Simulation summary

formula, space group, case, measured, method, remark, highest-frequency Γ mode without LO–TO splitting [cm^-1]
KHF2, I4/mcm, +0.75% uniaxial strain along [100], unstrained KHF2 (I4/mcm): highest zone-centre phonon = 1450 cm⁻¹ (infrared absorption between 90 and 293 K), DFT (LDA), without LO-TO splitting, 1752
ordered Sc0.5Al0.5N, P3m1, -, -, DFT-PBEsol, without LO-TO splitting, 662